Simulation summary

We ran PET-OMat-S (machine-learned potential) on monoclinic Ba4I5P [C2/m] and found that its volume is 50.1 Å3/atom.
Experiment gives HfRh (Pm-3m) a volume of 16.80 Å³/atom (diffraction). We ran HSE06 on cubic HfRh [Pm-3m] and found that its volume is 17.2 Å3/atom.
We ran r2SCAN on monoclinic CdSSe2Zn2 [Cm] (+1% uniaxial deformation along [100]) and found that its volume is 23.5 Å3/atom.
We ran r2SCAN on rhombohedral AuBCa2 [R3m] and found that its volume is 25.4 Å3/atom.
When tetragonal Pd2PtSn [P4/mmm] (under biaxial strain of -1.5% in the (001) plane) is calculated with MS-B86bl, the volume is 15.7 Å3/atom.
When monoclinic S7Sc2Si2 [C2/m] is calculated with PBEsol, the volume is 21.7 Å3/atom.
When tetragonal SeZr [P4/nmm] is calculated with r2SCAN, the volume is 20.9 Å3/atom.
In the lab, unstrained ZrSiO4 (I41/a) shows a volume of 10.09 Å³/atom (diffraction). We ran r2SCAN on scheelite-type zirconium silicate (under biaxial strain of +1.6% in the (001) plane) and found that its volume is 10.0 Å3/atom.
When SrMgAu2Sn [I-4m2] is calculated with optB86b-vdW, the volume is 24.1 Å3/atom.
We ran MACE-MPA-0 (machine-learned potential) on rhombohedral CSnTi2 [R-3m] and found that its volume is 15.3 Å3/atom.
We ran HISS on Ag2B2SeTe3 [C2] and found that its volume is 22.6 Å3/atom.
We ran PBEsol on tetragonal C3HfNbTa [I4mm] and found that its volume is 11.3 Å3/atom.
When rhombohedral In3Mg2 [R-3m] is calculated with LDA, the volume is 22.6 Å3/atom.
When rhombohedral As4Ga7Sb3 [R3m] (at 4 gigapascals) is calculated with MACE-MPA-0 (machine-learned potential), the volume is 24.6 Å3/atom.
When Sc2AlN3 [Pmmm] is calculated with PBEsol, the volume is 10.4 Å3/atom.
When hexagonal C2CuInTi4 [P-6m2] is calculated with PBEsol, the volume is 13.6 Å3/atom.
When Ag2Mg2In2TeSe5 [P1] is calculated with r2SCAN, the volume is 28.6 Å3/atom.
When orthorhombic GaSc3Si2 [Immm] is calculated with PET-OMat-S (machine-learned potential), the volume is 18.9 Å3/atom.
When monoclinic CoMnP4 [P2/m] is calculated with r2SCAN, the volume is 12.9 Å3/atom.
When orthorhombic AgAlCuIn3 [I212121] is calculated with r2SCAN, the volume is 21.0 Å3/atom.
When orthorhombic Cl2CuLi4N [Immm] is calculated with PBEsol, the volume is 15.3 Å3/atom.
When ScSCl [P-6m2] is calculated with r²SCAN+D3(BJ), the volume is 26.4 Å3/atom.
When monoclinic AsBi2PSc4 [P2/m] (at 1 gigapascals) is calculated with LDA, the volume is 21.4 Å3/atom.
In experiments on SiO2 (Cc), the volume is 14.74 Å³/atom (diffraction). When SiO2 [Cc] is calculated with PBEsol, the volume is 15.4 Å3/atom.
We ran PET-MAD-S 1.6 (machine-learned potential) on orthorhombic MoZr3 [Immm] and found that its volume is 21.2 Å3/atom.
When tetragonal La2P [I41/amd] is calculated with HSE06, the volume is 34.1 Å3/atom.
As measured, Ir3Nb (Pm-3m) has a volume of 14.75 Å³/atom (diffraction). We ran PET-OMat-S (machine-learned potential) on hexagonal Ir3Nb [P63/mmc] and found that its volume is 15.2 Å3/atom.
We ran optB86b-vdW on hexagonal PtSnY [P63mc] and found that its volume is 21.9 Å3/atom.
When trigonal As2In4NP [P3m1] is calculated with HSE06, the volume is 24.3 Å3/atom.
When CuSnAsTe [R3m] is calculated with HSE06, the volume is 27.3 Å3/atom.
We ran N12 on V2BC [Amm2] and found that its volume is 8.4 Å3/atom.
When triclinic Al2SeTe3Zn [P1] (-2.25% uniaxial deformation along [001]) is calculated with r²SCAN+SOC, the volume is 29.1 Å3/atom.